Simulation summary

* Al4Te2SeS [P3m1, No. 156]: PBE+D3(BJ) volume per atom 26.5 Å3/atom
* HfTiSi2 [Pmc21], +1% biaxial strain in the (001) plane: PET-OMAD-S (machine-learned potential) volume per atom 15.9 Å3/atom
* RuCo2Ni [P-6m2, No. 187]: DFT-PBEsol volume per atom 11.2 Å3/atom
* Y2O3 [R-3c, No. 167], +1.5% equibiaxial strain in (0001): DFT-PBEsol volume per atom 14.5 Å3/atom [expt.: unstrained Y2O3 (Ia-3): volume = 14.89 Å³/atom (diffraction)]
* Ga3PSb2 [P3m1, No. 156]: PET-MAD-S 1.6 (machine-learned potential) volume per atom 25.9 Å3/atom
* W3MoO12 [Amm2, No. 38]: DFT-PBEsol volume per atom 13.9 Å3/atom
* PbSnPBi [R3m]: DFT (LDA) volume per atom 32.1 Å3/atom
* cubic perovskite BaRuO3: DFT-PBEsol (remark: doubtful) volume per atom 12.6 Å3/atom [expt.: BaRuO3 (R-3m): volume = 13.78 Å³/atom (diffraction)]